Computed values

Within vdW-DF, Pb substituting for Sn in Sr2CaSnTe4 (P2/m) (1 in 4) is found to have a theoretical largest energy gap near the Fermi level of 1.966 eV and a theoretical E_LUMO − E_HOMO of 1.966 eV.

Within r2SCAN+rVV10, vanadyl molybdate (P4/n, tetragonal) is found to have a theoretical largest energy gap near the Fermi level of 1.512 eV and a theoretical E_LUMO − E_HOMO of 0.710 eV. Measurements on it find an optical gap of 0.9 eV (direct allowed extrapolation, lower of two edges, photoacoustic spectroscopy).

Mg2CoWO6 (R3, rhombohedral) was studied in r²SCAN, where its theoretical largest energy gap near the Fermi level equals 1.437 eV and its theoretical E_LUMO − E_HOMO equals 1.437 eV.

Within r²SCAN, ordered Sc0.5Ga0.125Al0.375N (Cm, monoclinic) is found to have a theoretical largest energy gap near the Fermi level of 3.001 eV and a theoretical E_LUMO − E_HOMO of 3.001 eV.

Within HLE16, a neutral S antisite on the Te site (S_Te) in Hf3S2Se2Te2 (C2, monoclinic) (supercell size: 27 atoms) is found to have a theoretical largest energy gap near the Fermi level of 0.741 eV and a theoretical E_LUMO − E_HOMO of 0.741 eV.

A neutral Zn-on-Hg antisite (site 1 of 2) in HgZn2S3 (R3) (24-atom cell) was studied in r²SCAN, where its theoretical largest energy gap near the Fermi level equals 1.528 eV and its theoretical E_LUMO − E_HOMO equals 1.528 eV.

A nanosheet of YFBr2 was studied in HSE12s, where its theoretical largest energy gap near the Fermi level equals 5.127 eV and its theoretical E_LUMO − E_HOMO equals 5.127 eV.

Sb substituting for Se in Cd6SSe2Te3 (C222) (1 in 4) was studied in HSE06, where its theoretical largest energy gap near the Fermi level equals 0.282 eV, its theoretical E_LUMO − E_HOMO equals 0.000 eV and its maximum atom-resolved spin moment equals 0.404 Bohr magnetons.

SiO2 (P6322) was studied in HSE06, where its theoretical largest energy gap near the Fermi level equals 7.317 eV and its theoretical E_LUMO − E_HOMO equals 7.317 eV. When SiO2 (amorphous, fused silica) is measured, the band gap is 9.0 eV (298 K).

Te substituting for Se (next to 2 Sn and 1 Ti) in TiSnSe4 (P2/c) (12.5% Te) was studied in HSE06+D3(BJ), where its theoretical largest energy gap near the Fermi level equals 0.216 eV and its theoretical E_LUMO − E_HOMO equals 0.216 eV.

Pb8S3Se3Te2 (Pm) was studied in r²SCAN, where its theoretical largest energy gap near the Fermi level equals 0.782 eV and its theoretical E_LUMO − E_HOMO equals 0.782 eV.

Within PBE0-1/3, Cd replacing Zn (Cd_Zn) in Lu2ZnO4 (C2/m, monoclinic) (site fraction 1/4) is found to have a theoretical largest energy gap near the Fermi level of 5.527 eV and a theoretical E_LUMO − E_HOMO of 5.527 eV.

Within HSE06, Mo replacing Ge (Mo_Ge) in GeBi2Te4 (R-3m, rhombohedral) (site fraction 1/4) is found to have a theoretical largest energy gap near the Fermi level of 0.887 eV, a theoretical E_LUMO − E_HOMO of 0.000 eV, a M_tot per cell of 3.999 Bohr magnetons and a maximum atom-resolved spin moment of 2.676 Bohr magnetons. In experiments on undoped GeBi2Te4 (R-3m), the band gap is 0.18 eV.

CsClF2 (C2/m, monoclinic) was studied in PBEsol, where its theoretical largest energy gap near the Fermi level equals 3.631 eV and its theoretical E_LUMO − E_HOMO equals 3.631 eV.

Within r²SCAN, the neutral Sn self-interstitial (Sn_i) in SnZnO2 (Pm, monoclinic) (supercell size: 32 atoms) is found to have a theoretical largest energy gap near the Fermi level of 0.609 eV and a theoretical E_LUMO − E_HOMO of 0.609 eV.

Se replacing Cu (Se_Cu) in chalcopyrite CuBS2 (site fraction 1/8) was studied in HSE06, where its theoretical largest energy gap near the Fermi level equals 1.074 eV, its theoretical E_LUMO − E_HOMO equals 0.798 eV, its M_tot per cell equals 1 Bohr magnetons and its maximum atom-resolved spin moment equals 0.378 Bohr magnetons. Measurements on undoped CuBS2 (I-42d) find a band gap of 3.61 eV (powder, UV-Vis diffuse reflectance).

Ge substituting for O in HgO (P3221) (1 in 12) was studied in DD-RSH-CAM, where its theoretical largest energy gap near the Fermi level equals 1.624 eV and its theoretical E_LUMO − E_HOMO equals 1.624 eV. Experimentally, undoped HgO (Pnma) has a band gap of 2.15 eV (300 K).

The neutral Se self-interstitial (Se_i) in SnSSe (P63mc, hexagonal) (supercell size: 24 atoms) was studied in HSE06+D3(BJ), where its theoretical largest energy gap near the Fermi level equals 0.642 eV and its theoretical E_LUMO − E_HOMO equals 0.000 eV. When SnSSe (alloy, P-3m1) is measured, the band gap is 1.59 eV (nanostructure, diffuse reflectance).

Within r2SCAN+rVV10, In7P6As (R3m) is found to have a theoretical largest energy gap near the Fermi level of 0.720 eV and a theoretical E_LUMO − E_HOMO of 0.720 eV.

S substituting for As in InGa5P4As2 (C222) (1 in 4) was studied in r2SCAN+D3(BJ)-ATM, where its theoretical largest energy gap near the Fermi level equals 1.267 eV and its theoretical E_LUMO − E_HOMO equals 0.000 eV.

Within LDA, O replacing S (O_S) (next to 4 Bi) in SrBi2S4 (Cmcm, orthorhombic) (site fraction 1/16) (remark: doubtful: the cell's symmetry or starting geometry may have kept it from a lower structure) is found to have a theoretical largest energy gap near the Fermi level of 0.817 eV and a theoretical E_LUMO − E_HOMO of 0.817 eV.

Within PBEsol, Na replacing Sr (Na_Sr) in Sr3ScRhO6 (R-3c, rhombohedral) (site fraction 1/12) (remark: doubtful: the moment doesn't fit the electron count, so bands are partly filled on this k-mesh) is found to have a theoretical largest energy gap near the Fermi level of 2.305 eV and a theoretical E_LUMO − E_HOMO of 0.000 eV.

S substituting for Se (site 8 of 8) in In5Ga3Se8 (Pm) (12.5% S) was studied in HSE06+D3(BJ), where its theoretical largest energy gap near the Fermi level equals 1.298 eV and its theoretical E_LUMO − E_HOMO equals 1.298 eV.

Within HISS, Te replacing I (Te_I) in SrH4O2I2 (C2/m, monoclinic) (site fraction 1/6) is found to have a theoretical largest energy gap near the Fermi level of 2.708 eV, a theoretical E_LUMO − E_HOMO of 1.966 eV, a M_tot per cell of 1 Bohr magnetons and a maximum atom-resolved spin moment of 0.522 Bohr magnetons.